Simulation summary

PET-OMat-S (machine-learned potential) predicts that orthorhombic SnInCu2 (Pmmn) (starting from the Pmmn structure) has a Hill-averaged shear modulus GH of 20.66 GPa, a modulus of elasticity (Hill average) of 56.47 GPa, a Poisson's ratio (Hill) of 0.366, an isotropic aggregate VP of 3.548 km/s, an aggregate shear-wave velocity VS of 1.629 km/s and a ΘD (elastic) of 204.0 K.
PBEsol predicts that orthorhombic TiTa2Ge (Cmcm) has a formation energy from the elements of -0.21 eV atom⁻¹.
HSE06 predicts that RbCdInCl6 (P312) has a calculated band gap of 5.10 eV.
PET-OMat-S (machine-learned potential) gives trigonal Hf2LiCl6 (P-31m) (2 GPa) an average volume per atom of 20.9 Å3/atom.
TM gives w-aluminum nitride (+1.5% shear deformation between [1-100] and [11-20]) a me* of 0.30 m_0.
r²SCAN gives orthorhombic Si3C2Ge (C222) (3 GPa) a longest Ge bond length in the first coordination shell of 2.252 Å and a volume change of -1.912 %.
r²SCAN gives Sn6Ge5Si5 (P3m1) an a-axis lattice constant of 4.192 Å, a c lattice constant of 27.56 Å, a ρ_calc of 4.812 g/cm³, a mean distance to the closest neighbouring atom of 2.527 Å, a smallest first-neighbour distance of silicon of 2.375 Å and a longest Si bond length in the first coordination shell of 2.623 Å.
rev-vdW-DF2 predicts that trigonal InB3P4 (P3m1) has a mean density of states in a window of roughly ±0.2 eV centred on EF of 0.181 states/eV per atom.
PBEsol gives orthorhombic PtPd7W (Imm2) an average volume per atom of 14.6 Å3/atom.
PET-OMat-S (machine-learned potential) gives hexagonal Au2Lu (P6/mmm) (uniaxial [0001] strain of +2.4%) an average volume per atom of 21.4 Å3/atom.
rVV10 gives monoclinic C4S6 (P21/c) ((010)-plane biaxial strain: -3%, cell clamped out of plane) (remark: doubtful) a me* of 1.52 m_0.
LDA predicts that Ti2Br5Cl (Amm2) has a mean density of states in a window of roughly ±0.2 eV centred on EF of 0.700 states/eV per atom.
PET-OMat-S (machine-learned potential) gives trigonal SnSi3 (P3m1) an average volume per atom of 23.9 Å3/atom.
PBEsol gives rhombohedral AlFe4VSi2 (R-3m) (R-3m ordering, 50% unlike pairs) a formation energy from the elements of -0.60 eV atom⁻¹.
PBEsol gives Ba4SrO5 (I4/m) a formation energy from the elements of -2.63 eV atom⁻¹.
B3PW91 predicts that alpha-strontium metasilicate (C2/c) (uniaxial [010] strain of -1.2%) has a calculated smallest direct gap of 6.834 eV.
r²SCAN predicts that MnIrZn4 (C2/m) (+1% uniaxial strain along [100]) has a mean density of states in a window of roughly ±0.4 eV centred on EF of 0.227 states/eV per atom, a maximum atom-resolved spin moment of 4.005 μ_B, a strain energy per atom of 0.751 meV/atom and a uniaxial normal stress (compression negative) of 1.766 GPa.
HSE06 gives SnSi2C2 (R3m) (remark: doubtful: it includes the strain energy of another functional's geometry) a formation energy from the elements of 0.33 eV atom⁻¹.
TM gives orthorhombic CdAg2SiSe2Te2 (Fmm2) ((001)-plane biaxial strain: -1%) a calculated band gap of 0.22 eV.
optPBE-vdW gives Mn2Ge (P63/mmc) (+1.5% biaxial strain in the (0001) plane) a net magnetic moment μ of 1.38 μB per atom.
r²SCAN predicts that orthorhombic Sn2MgSe3 (Immm) has an average volume per atom of 25.3 Å3/atom.
PET-OMat-S (machine-learned potential) predicts that rhombohedral VTa2NbC3 (R3m) has a lowest zone-center optical phonon frequency (negative if imaginary) of 72.65 cm⁻¹.
PBEsol predicts that FeZn2Al6 (P-62m) (+1% biaxial strain in the (0001) plane) has an average volume per atom of 14.8 Å3/atom.
PBEsol+SOC gives monoclinic PdTe5 (C2/m) ((001)-plane biaxial strain: -2%) a calculated band gap of 0.00 eV.
PBEsol gives MnPd2In (Fm-3m) a net magnetic moment μ of 1.05 μB per atom.
r²SCAN gives a sheet of PbI2 (+1% biaxial strain in its plane) a calculated smallest direct gap of 3.250 eV.
DD-r2SCANH gives tetragonal LiBSe2 (I-42d) (uniaxial [001] strain of -1.5%) a calculated band gap of 3.23 eV.
PBEsol predicts that rhombohedral TaTlF6 (R-3) has an a-axis lattice constant of 6.166 Å, a c lattice constant of 16.68 Å, a ρ_calc of 4.530 g/cm³ and a mean distance to the closest neighbouring atom of 2.022 Å.
PET-MAD-S 1.6 (machine-learned potential) predicts that monoclinic Cu5Pd4 (C2/m) has an incompressibility of 148 GPa.
r2SCAN+D3(BJ) predicts that monoclinic C7H8N4S (P21) (1 GPa) has a calculated band gap of 2.64 eV.
r²SCAN predicts that monoclinic WTa3B4 (Cm) (ordered, space group Imm2) has an average volume per atom of 11.0 Å3/atom.
PET-OMat-S+D3(BJ) (machine-learned potential) predicts that triclinic C10H5Cl2NO2 (P-1) (3 GPa) has an average volume per atom of 9.7 Å3/atom. Measurements on C10H5Cl2NO2 (P-1) at ambient pressure find a volume of 11.82 Å³/atom (173 K, diffraction).